Computed values

When B5AlP5As in P3m1, No. 156 (ε_[11-20] = -3%, uniaxial) is calculated with vdW-DF-cx, the electronic density of states near the Fermi level (within about 0.4 eV) is 0.121 states/eV per atom.
We ran M06-SX on Pd10Au2SeS in I4/mmm, No. 139 (ε_[001] = +2%, uniaxial) and found that its electronic density of states near the Fermi level (within about 0.4 eV) is 0.331 states/eV per atom.
We ran TM on Zr3PtPdNiAl3 in P-6, No. 174 and found that its electronic density of states near the Fermi level (within about 0.4 eV) is 0.493 states/eV per atom.
When CrAl2 in Pnma, No. 62 (alternating spin-up and spin-down (010) planes) is calculated with DFT-LDA, the electronic density of states near the Fermi level (within about 0.4 eV) is 0.688 states/eV per atom and the largest atomic spin magnetic moment is 2.351 Bohr magnetons.
We ran DFT (r2SCAN) on PdGa5 in I4/mcm, No. 140 and found that its electronic density of states near the Fermi level (within about 0.4 eV) is 0.234 states/eV per atom.
We ran v2-sregTM on Ca3FeRuO8 in R3m, No. 160 and found that its electronic density of states near the Fermi level (within about 0.4 eV) is 0.350 states/eV per atom, its spin polarisation of the electronic states near the Fermi level is 2.60 % and its largest atomic spin magnetic moment is 2.955 Bohr magnetons.
When Pb5Ge6C in Pm, No. 6 (at the lattice parameters of Sn5Ge6C) is calculated with DFT (PBEsol), the electronic density of states near the Fermi level (within about 0.4 eV) is 0.422 states/eV per atom.
We ran DFT (PBEsol) on Cu2Cr3NbS8 in R-3m and found that its electronic density of states near the Fermi level (within about 0.4 eV) is 0.353 states/eV per atom, its spin polarisation of the electronic states near the Fermi level is 14.34 %, its polycrystalline shear modulus in the Voigt-Reuss-Hill approximation is 39.83 GPa, its Hill-averaged Young's modulus is 105.2 GPa, its elastic stiffness coefficient c11 is 169.1 GPa and its elastic stiffness coefficient c12 is 84.69 GPa.
When CrRhPd6 in P4/mmm (-2% biaxial strain in the (110) plane) is calculated with DFT (PBEsol) (remark: doubtful), the electronic density of states near the Fermi level (within about 0.4 eV) is 1.438 states/eV per atom, the largest atomic spin magnetic moment is 2.699 Bohr magnetons, the E_strained − E_unstrained is 8.134 meV per atom and the mean in-plane stress (negative in compression) is -4.814 GPa.
When TiS2 in Pa-3, No. 205 is calculated with r2SCAN+D3(BJ), the electronic density of states near the Fermi level (within about 0.4 eV) is 0.488 states/eV per atom, the polycrystalline shear modulus in the Voigt-Reuss-Hill approximation is 45.88 GPa, the Hill-averaged Young's modulus is 121.5 GPa, the total energy with respect to the C2/m structure is 108.1 meV per atom, the Poisson's ratio (Hill) is 0.324 and the polycrystalline longitudinal sound velocity is 7.100 km/s.
We ran DFT (r2SCAN) on PuB12 in Fm-3m, No. 225 and found that its electronic density of states near the Fermi level (within about 0.4 eV) is 0.161 states/eV per atom, its spin polarisation of the electronic states near the Fermi level is 20.41 % and its largest atomic spin magnetic moment is 4.225 Bohr magnetons.
We ran DFT (r2SCAN) on Ca2V2Ni11Pd in I4/mmm and found that its electronic density of states near the Fermi level (within about 0.4 eV) is 0.840 states/eV per atom.
When V2CrIr9 in P4/mmm, No. 123 is calculated with HSE12, the electronic density of states near the Fermi level (within about 0.4 eV) is 0.422 states/eV per atom, the spin polarisation of the electronic states near the Fermi level is 33.88 % and the largest atomic spin magnetic moment is 3.124 Bohr magnetons.
When W2V2STe7 in P3m1, No. 156 (+2% (0001) biaxial strain) is calculated with hybrid DFT (HSE06), the electronic density of states near the Fermi level (within about 0.4 eV) is 0.108 states/eV per atom, the spin polarisation of the electronic states near the Fermi level is 34.75 % and the largest atomic spin magnetic moment is 1.492 Bohr magnetons.
We ran DFT (PBEsol) on Pb4Fe3O8Cl in P4/mmm, No. 123 (at 3 GPa) and found that its electronic density of states near the Fermi level (within about 0.4 eV) is 0.409 states/eV per atom, its spin polarisation of the electronic states near the Fermi level is -67.05 % and its largest atomic spin magnetic moment is 3.478 Bohr magnetons. When Pb4Fe3O8Cl (P4/mmm) at ambient pressure is measured, the ordered moment is 3.94 μB (for Fe, 10 K, neutron powder diffraction).
When BaAg2 in Cmmm, No. 65 is calculated with HSEsol, the electronic density of states near the Fermi level (within about 0.4 eV) is 0.358 states/eV per atom.
When Mn3Si4 in I4/mmm, No. 139 (without spin polarization) is calculated with DFT (r2SCAN), the electronic density of states near the Fermi level (within about 0.4 eV) is 0.623 states/eV per atom.
We ran hybrid DFT (HSE06) on HfTi2PdNi3P4 in Pm, No. 6 (-1% (001) biaxial strain) and found that its electronic density of states near the Fermi level (within about 0.4 eV) is 0.168 states/eV per atom, its E_strained − E_unstrained is 2.775 meV per atom and its mean in-plane stress (negative in compression) is -3.178 GPa.
We ran DFT (r2SCAN) on HfPdPb in Pnma (on the lattice of HfCuPb) and found that its electronic density of states near the Fermi level (within about 0.4 eV) is 0.522 states/eV per atom.
We ran DFT-LDA on Cu2TlBSe4 in Ama2 and found that its electronic density of states near the Fermi level (within about 0.4 eV) is 0.268 states/eV per atom.
We ran GAM on high-temperature V3O5 in C2/c, No. 15 (at 2.5 GPa) and found that its electronic density of states near the Fermi level (within about 0.4 eV) is 0.619 states/eV per atom, its spin polarisation of the electronic states near the Fermi level is 99.79 % and its largest atomic spin magnetic moment is 1.819 Bohr magnetons. Experiment gives V3O5 (P2/c) at ambient pressure an ordered moment of 0.67 μB (for V, 1.5 K, neutron powder diffraction).
When NbW3S3Se5 in P3m1 (at 3 GPa) is calculated with HSE06+D3(BJ), the electronic density of states near the Fermi level (within about 0.4 eV) is 0.164 states/eV per atom.
When Cu2C3S3 in P-1, No. 2 (at 12 GPa) is calculated with SOGGA, the electronic density of states near the Fermi level (within about 0.4 eV) is 0.280 states/eV per atom.
We ran r2SCAN-L on Ag2B in Immm (at 4 GPa) and found that its electronic density of states near the Fermi level (within about 0.4 eV) is 0.420 states/eV per atom.